First-principles data

HfZr3Al2C2 (P3m1) by DFT (PBEsol) => D(E) averaged from about 0.2 eV below to about 0.2 eV above EF 0.327 states/eV per atom, G_VRH 100.2 GPa, Hill-averaged Young's modulus 240.9 GPa, second-order elastic constant C11 281.2 GPa, second-order elastic constant C12 67.74 GPa, second-order elastic constant C13 68.26 GPa
hcp lutecium, uniaxially strained by -1% along [0001] by PBE+SOC => D(E) averaged from about 0.2 eV below to about 0.2 eV above EF 1.563 states/eV per atom, ⟨vF⟩ 3.280 10⁵ m/s
strontium monosilicide (SrSi) (Cmcm), cell parameters taken from BaSi by DFT (PBEsol) => D(E) averaged from about 0.2 eV below to about 0.2 eV above EF 0.410 states/eV per atom, direction-averaged ωp 2.598 eV, direction-averaged resistivity scaling figure of merit (ρ0λ) 34.04 10⁻¹⁶ Ω m²
TaTiNbN3 (I4mm), cell parameters taken from HfTiNbN3 by vdW-DF-cx => D(E) averaged from about 0.2 eV below to about 0.2 eV above EF 0.457 states/eV per atom
ReAl2 (P63/mmc) by r²SCAN+SOC => D(E) averaged from about 0.2 eV below to about 0.2 eV above EF 0.341 states/eV per atom
A15 Nb3Rh by DFT (PBE) => D(E) averaged from about 0.2 eV below to about 0.2 eV above EF 0.771 states/eV per atom
Heusler ZrPd2Al (Fm-3m) by r2SCAN meta-GGA => D(E) averaged from about 0.2 eV below to about 0.2 eV above EF 0.639 states/eV per atom, ⟨vF⟩ 4.491 10⁵ m/s
LaZn (Pm-3m) by DFT (PBEsol) => D(E) averaged from about 0.2 eV below to about 0.2 eV above EF 1.008 states/eV per atom, ⟨vF⟩ 4.278 10⁵ m/s, G_VRH 26.93 GPa, Hill-averaged Young's modulus 69.15 GPa, second-order elastic constant C11 73.71 GPa, second-order elastic constant C12 43.17 GPa
ScAuSn (P63/mmc), cell parameters taken from LiAuSn by DFT-LDA => D(E) averaged from about 0.2 eV below to about 0.2 eV above EF 0.812 states/eV per atom
molybdenum monophosphide (MoP) (P-6m2) by DFT (PBEsol) => D(E) averaged from about 0.2 eV below to about 0.2 eV above EF 0.382 states/eV per atom, ⟨vF⟩ 6.338 10⁵ m/s, direction-averaged ωp 5.573 eV, ab-plane unscreened plasma frequency 5.272 eV, unscreened plasma frequency along c 6.131 eV, direction-averaged resistivity scaling figure of merit (ρ0λ) 10.94 10⁻¹⁶ Ω m²
AuZn2 (Fm-3m) by DFT (PBEsol) => D(E) averaged from about 0.2 eV below to about 0.2 eV above EF 0.356 states/eV per atom, ⟨vF⟩ 11.46 10⁵ m/s, direction-averaged ωp 8.710 eV, direction-averaged resistivity scaling figure of merit (ρ0λ) 8.172 10⁻¹⁶ Ω m²
TiTaNb2C4 (P4/mmm) by r2SCAN meta-GGA => D(E) averaged from about 0.2 eV below to about 0.2 eV above EF 0.308 states/eV per atom
WMoCSi (P3m1) by DFT-LDA => D(E) averaged from about 0.2 eV below to about 0.2 eV above EF 0.345 states/eV per atom, ⟨vF⟩ 4.406 10⁵ m/s
rock salt tantalum(IV) carbide by SCAN => D(E) averaged from about 0.2 eV below to about 0.2 eV above EF 0.301 states/eV per atom, ⟨vF⟩ 10.03 10⁵ m/s
zirconium monosulfide (ZrS) (P4/nmm) by DFT (PBEsol) => D(E) averaged from about 0.2 eV below to about 0.2 eV above EF 0.616 states/eV per atom, ⟨vF⟩ 5.498 10⁵ m/s, direction-averaged ωp 6.326 eV, ab-plane unscreened plasma frequency 7.360 eV, unscreened plasma frequency along c 3.420 eV, direction-averaged resistivity scaling figure of merit (ρ0λ) 8.444 10⁻¹⁶ Ω m²
fluorite-type titanium(II) hydride by DFT (PBEsol) => D(E) averaged from about 0.2 eV below to about 0.2 eV above EF 0.562 states/eV per atom, ⟨vF⟩ 1.947 10⁵ m/s, direction-averaged ωp 2.961 eV, direction-averaged resistivity scaling figure of merit (ρ0λ) 10.62 10⁻¹⁶ Ω m²
tin monoarsenide (SnAs) (Fm-3m), cell parameters taken from SnTe by DFT-LDA => D(E) averaged from about 0.2 eV below to about 0.2 eV above EF 0.528 states/eV per atom, ⟨vF⟩ 10.66 10⁵ m/s
NaAg2 (Fd-3m), +1.5% isotropic strain within the (001) plane by LDA (VWN) => D(E) averaged from about 0.2 eV below to about 0.2 eV above EF 0.274 states/eV per atom
ruthenium monoaluminide (RuAl) (P213), cell parameters taken from PtAl by DFT-LDA => D(E) averaged from about 0.2 eV below to about 0.2 eV above EF 0.820 states/eV per atom
CaIrSi3 (I4mm), on the lattice of LaIrSi3 by AM05 => D(E) averaged from about 0.2 eV below to about 0.2 eV above EF 0.368 states/eV per atom
Sc2Fe (I4/mcm) by DFT-LDA => D(E) averaged from about 0.2 eV below to about 0.2 eV above EF 0.981 states/eV per atom
RuMo (R-3m) by optB86b-vdW => D(E) averaged from about 0.2 eV below to about 0.2 eV above EF 1.033 states/eV per atom, ⟨vF⟩ 5.647 10⁵ m/s
Zr2HfN3 (P-3m1), on the lattice of Zr2TiN3 by r2SCAN meta-GGA => D(E) averaged from about 0.2 eV below to about 0.2 eV above EF 0.279 states/eV per atom, direction-averaged ωp 8.737 eV, ab-plane unscreened plasma frequency 8.868 eV, unscreened plasma frequency along c 8.470 eV, direction-averaged resistivity scaling figure of merit (ρ0λ) 6.986 10⁻¹⁶ Ω m², (ρλ)_ab 6.680 10⁻¹⁶ Ω m²
TiTaNb2 (P4mm) by r2SCAN meta-GGA => D(E) averaged from about 0.2 eV below to about 0.2 eV above EF 1.517 states/eV per atom, ⟨vF⟩ 4.126 10⁵ m/s
Li2AuSn (F-43m), at a pressure of 4 GPa by TPSS => D(E) averaged from about 0.2 eV below to about 0.2 eV above EF 0.240 states/eV per atom, ⟨vF⟩ 10.97 10⁵ m/s
PtCuAl (P3m1) by AM05 => D(E) averaged from about 0.2 eV below to about 0.2 eV above EF 0.449 states/eV per atom, ⟨vF⟩ 6.950 10⁵ m/s
Ta2ZrC3 (I4/mmm), cell parameters taken from Hf2ZrC3 by optB88-vdW => D(E) averaged from about 0.2 eV below to about 0.2 eV above EF 0.337 states/eV per atom
columbium (Nb) by DFT (PBEsol) => D(E) averaged from about 0.2 eV below to about 0.2 eV above EF 1.473 states/eV per atom, ⟨vF⟩ 5.758 10⁵ m/s, direction-averaged ωp 9.417 eV, direction-averaged resistivity scaling figure of merit (ρ0λ) 3.841 10⁻¹⁶ Ω m² [experiment: plasma energy = 7.21 eV (from infrared Drude fit, optical), product of resistivity and mean free path = 3.72 10⁻¹⁶ Ω m² (the material constant of Mayadas et al.)]
AuAgLi2 (Fm-3m), cell parameters taken from AuAgZn2 by DFT-LDA => D(E) averaged from about 0.2 eV below to about 0.2 eV above EF 0.269 states/eV per atom, ⟨vF⟩ 9.780 10⁵ m/s, second-order elastic constant C11 55.76 GPa, second-order elastic constant C12 55.84 GPa, second-order elastic constant C44 40.47 GPa
TiCu2Pt (Fm-3m) by WC => D(E) averaged from about 0.2 eV below to about 0.2 eV above EF 1.104 states/eV per atom, ⟨vF⟩ 2.898 10⁵ m/s
AlB2-type hafnium diboride, at a pressure of 10 GPa by AM05 => D(E) averaged from about 0.2 eV below to about 0.2 eV above EF 0.098 states/eV per atom
TiTaN (P3m1), cell parameters taken from TiWN by DFT (PBEsol) => D(E) averaged from about 0.2 eV below to about 0.2 eV above EF 0.251 states/eV per atom, ⟨vF⟩ 4.031 10⁵ m/s, direction-averaged ωp 3.323 eV, ab-plane unscreened plasma frequency 3.090 eV, unscreened plasma frequency along c 3.744 eV, direction-averaged resistivity scaling figure of merit (ρ0λ) 21.52 10⁻¹⁶ Ω m²